Computed values

Ti2MoAl [P4/mmm, No. 123]
functional: DFT-r2SCAN
electronic density of states near the Fermi level (within about 0.2 eV): 0.617 states/eV per atom
average band velocity magnitude at E_F: 3.804 10⁵ m/s

In3Al6BC2 [C2/m, No. 12]
functional: SevenNet-l3i5 (machine-learned potential)
K_0: 61 GPa

Hf2IrAl3 [P63/mmc, No. 194], palladium at the iridium position, on 1 of 6 sublattice sites
functional: DFT-r2SCAN
electronic density of states near the Fermi level (within about 0.4 eV): 0.741 states/eV per atom

KCaBrI2 [P21/m, No. 11]
functional: DFT-PBEsol
calculated minimum vertical band gap: 3.792 eV

Cd2Hg3ZnSe6 [P3m1, No. 156]
functional: DFT-r2SCAN
a-axis lattice constant: 4.290 Å
c lattice constant: 21.20 Å

Ba2Rh5Ge4 [Fmmm, No. 69]
functional: revTPSS
electronic density of states near the Fermi level (within about 0.4 eV): 0.427 states/eV per atom

ordered Ga0.25Al0.75As0.25Sb0.75 (11-20) surface [P3m1, No. 156], 10.7 Å thin film
functional: DFT (LDA)
IP: 5.14 eV

CaMg8Y3 [P3m1]
functional: DFT-PBEsol
electronic density of states near the Fermi level (within about 0.4 eV): 0.985 states/eV per atom

La2PdPtPAsO2 [Pmm2, No. 25]
functional: MACE-MPA-0 (machine-learned potential)
volume per atom: 18.0 Å³ per atom

MgPb2S3 (10-10) surface [P-3m1, No. 164], 13.8 Å thin film
functional: DFT-HSE06
calculated minimum vertical band gap: 1.746 eV

Ir2SbAsS2 [P21, No. 4]
functional: rSCAN
remark: doubtful: it includes the strain energy of another functional's geometry
energy relative to the composition-weighted average of IrSbS and IrAsS in their P213 forms: 33.09 meV atom⁻¹

rock-salt sodium chloride
functional: DFT-PBEsol
volume per atom: 22.1 Å³ per atom
lab value: volume 22.43 Å³/atom (diffraction)

InGa2P3 [C2], (100) surface, 11.8 Å film
functional: WC
electron affinity (EA): 3.92 eV

ordered VPtS1.5Se2.5 [Cm, No. 8], phosphorus at the sulfur position (site 2 of 3), on 1 of 6 sublattice sites
functional: rVV10
remark: doubtful: it relaxed to a cell whose proportions differ from the given one's by over 8%
electronic density of states near the Fermi level (within about 0.4 eV): 0.452 states/eV per atom
spin polarisation in the vicinity of the Fermi level: 40.37 %
total spin moment per cell: 2.929 Bohr magnetons
highest spin moment of any atom: 0.996 Bohr magnetons

ZnSnBi2 [I-42d], (110) surface, 4.6 Å film
functional: DFT-PBEsol
electron affinity (EA): 4.12 eV

Ca2MoN3 [P-1]
functional: r2SCAN+D3(BJ)
volume per atom: 14.8 Å³ per atom

La2YNi2B2N3 (100) surface [I4/mmm, No. 139], 7.3 Å thin film
functional: MACE-MPA-0 (machine-learned potential)
surface energy γ: 1.33 J/m2

Ir2Zn2B (100) surface [P4/mbm, No. 127], 11.3 Å thin film
functional: DFT-r2SCAN
calculated bandgap: 0.00 eV

Sc2PTe2 [R-3m, No. 166], free-standing 2D crystal, 2-layer
functional: r2SCAN+D3(BJ)
electronic density of states near the Fermi level (within about 0.2 eV): 0.461 states/eV per atom

CaF2-type nickel disilicide (311) surface, 9.8 Å thin film
functional: DFT-HSE06
WF: 5.11 eV
lab value: NiSi2 (Fm-3m): work function 5.03 eV

SrCo2C2 [I4/mmm, No. 139], manganese at the cobalt position, on 1 of 10 sublattice sites
functional: AM05
remark: doubtful: it includes the strain energy of another functional's geometry
ΔE_sub: -0.37 eV

CsLaIn2Br6 [R3, No. 146], neutral missing cesium atom, vs. pure elements, 40 atoms/cell
functional: DFT-PBEsol
energy of formation: 3.32 eV

ordered In0.625Ga0.375Te0.25Se0.75 [Cm, No. 8]
functional: HSE06+D3
mean spacing of neighbouring layers: 8.614 Å

Rb4IrO4 [C2/m]
functional: MACE-MPA-0+D3(BJ) (machine-learned potential)
volume per atom: 21.4 Å³ per atom

Ga2Al2N3P [R3m, No. 160], germanium at the aluminum position (3-fold site), on 1 of 8 sublattice sites
functional: DFT-HSE06
ΔE_sub: 3.89 eV

InSbO3 [R-3, No. 148]
functional: MS0
directionally averaged hole effective mass (harmonic mean): 1.994 m₀

Ca2Ru2O7 [I41/amd, No. 141], fluorine at the oxygen position (next to 2 Ru), on 1 of 28 sublattice sites
functional: DFT-PBEsol
electronic density of states near the Fermi level (within about 0.4 eV): 0.592 states/eV per atom

ordered PtSe1.5Te0.5 [P3m1, No. 156], neutral antisite selenium on the platinum sublattice (site 3 of 4), vs. pure elements, 36 atoms/cell
functional: OFR2
remark: doubtful: it includes the strain energy of another functional's geometry
energy of formation: 1.61 eV

BaAg2Bi2 [Cmme, No. 67]
functional: mBEEF
electronic density of states near the Fermi level (within about 0.4 eV): 0.296 states/eV per atom

BaSr3PBr5 [Imm2, No. 44]
functional: DFT-PBEsol
directionally averaged hole effective mass (harmonic mean): 0.821 m₀

Hf2Al (100) surface [I4/mcm, No. 140], 10.1 Å thin film
functional: r2SCAN+rVV10+SOC
WF: 3.34 eV

Sr2InAuN2 [P4mm]
functional: SCAN
calculated bandgap: 0.00 eV